First-principles data

Experiment gives Ge3N4 (phase not stated) a static permittivity of 6.5 (film). At the PBEsol level, α-germanium(IV) nitride (+2.4% [112̄0] uniaxial strain) shows a static k value of 10.0.
At the r2SCAN level, the sodium indium iodide Na₂InI₃ (Immm) shows a static k value of 13.2.
At the r2SCAN level, RbPN2 (I4/mcm) shows a static k value of 5.8.
According to r2SCAN, MgCdSeS (Cc) has a static k value of 7.9.
According to r2SCAN, orthorhombic beryllium silicon nitride (Pna2₁) ((001) plane strained biaxially by +0.8%) has a static k value of 8.6.
According to r2SCAN, the sodium hafnium oxide Na₂Hf₂O₅ (C2/m) (+1.5% [100] uniaxial strain) has a static k value of 8.4.
According to PBEsol, Be₂Zn₂TeSe₃ (Pm) has a static k value of 9.4.
At the PBEsol level, MgZn3S4 (Pm) shows a static k value of 8.4.
According to PBEsol, Cs₂CaCl₂I₂ (I4/mmm) (+1.5% [100] uniaxial strain) has a static k value of 6.9.
At the PBEsol level, MgCdGe₂P₄ (I4̄) shows a static k value of 13.3.
According to PBEsol, the calcium lead tin oxide Ca₂PbSnO₆ (P2₁/c) has a static k value of 31.4.
As measured, unstrained LaGaO3 (perovskite, Pnma) has a static permittivity of 25 (298 K). At the r2SCAN level, orthorhombic lanthanum gallium oxide (+3.6% [100]/[010] shear strain) (remark: doubtful) shows a static k value of 30.0.
According to r2SCAN, NaZnAsO4 (I-4) has a static k value of 6.7.
Experimentally, unstrained BN (cubic, F-43m) has a static permittivity of 7.1 (300 K, IR reflectivity). At the r2SCAN+D3(BJ) level, BN (F-43m) (+1% uniaxial strain along [001]) shows a static k value of 6.9.
At the r2SCAN level, barium hexafluorostannate (Fm3̄m) ((001) plane strained biaxially by +0.8%) shows a static k value of 4.6.
According to r2SCAN+D3(BJ), disodium hexafluorozirconate (P3̄1m) has a static k value of 5.8.
According to AM05, the rubidium silver silicide RbAgSi₂ (P4/mmm) (remark: doubtful) has a static k value of 6.6.
At the r2SCAN level, Ca2Mg4TeS5 (C2/m) shows a static k value of 17.3.
At the r2SCAN level, gallium antimonate (F4̄3m) shows a static k value of 5.5.
At the PBEsol level, NaAg3TiS4 (P-43m) shows a static k value of 7.6.
According to r2SCAN+D3(BJ)-ATM, Ba2ZnO2Cl2 (C2/m) has a static k value of 10.5.
According to r2SCAN, Sb₂InGaS₆ (R3) has a static k value of 27.4.
According to r2SCAN, LiC₂HO₂ (P1̄) (-1.5% [100] uniaxial strain) has a static k value of 4.4.
According to r2SCAN, Rb2SCl6 (Fm-3m) (-0.5% uniaxial strain along [111]) has a static k value of 7.8.
According to r2SCAN, the calcium indium aluminum telluride CaInAlTe₄ (P4/nbm) (remark: doubtful) has a static k value of 13.9.
Measurements on ZnS (F-43m) find a static permittivity of 8.9 (300 K, oscillator fit to infrared reflectivity). At the PBEsol level, 8H-zinc(II) sulfide (P6₃mc) shows a static k value of 9.0.
At the PBEsol level, Ga₆N₅P (P31m) shows a static k value of 12.0.
According to r2SCAN, BeCu2SiS4 (I-42m) (+3% biaxial strain in the (100) plane) has a static k value of 8.8.
At the PBEsol level, the tin platinum oxide SnPtO₄ (I4₁md) (remark: doubtful) shows a static k value of 13.4.
At the PBEsol level, Cs₂Mg₂PAs (P4mm) (remark: doubtful) shows a static k value of 12.1.
At the r2SCAN level, ZnIn2S2Se2 (P1) shows a static k value of 9.6.
At the r2SCAN+D3(BJ)-ATM level, HfZrSi₂O₈ (I4̄m2) shows a static k value of 11.9.